Calculated properties

* Ta₅Si₃N in P6₃/mcm: r²SCAN degree of elongation of the equilibrium particle shape 1, flatness of the minimum-surface-energy crystal shape 1.15, fractional area of the dominant set of symmetry-equivalent faces on the Wulff polyhedron 41 %, area-weighted mean surface energy from the Wulff construction 2.289 J m⁻², formation energy ΔEf for a 5 nm crystallite -0.497 eV per atom, Wulff shape sphericity Ψ 0.97
* 6H-BaFeO₃ in P6₃/mmc: r²SCAN net spin moment 0.67 μB/atom [observed: BaFeO3 (cubic perovskite, Pm-3m): saturation moment per atom 0.7 μB (powder, in a saturating field, magnetisation)]
* LaOBr in P4/nmm: an estimate of Ce³⁺'s light (r2SCAN+U ΔSCF and a learned potential's force constants) estimated Stokes shift for trivalent cerium 0.20 eV, estimated spectral width of each of the two luminescence bands of trivalent cerium at room temperature 183 meV
* Cu₇Ga₅ in P-1: r²SCAN D_calc 8.52 g/cm^3, energy above the lowest-energy combination of other phases 62 meV per atom, atomization energy per atom 3.51 eV per atom, electronic density of states at the Fermi level N(EF) 0.22 per eV per atom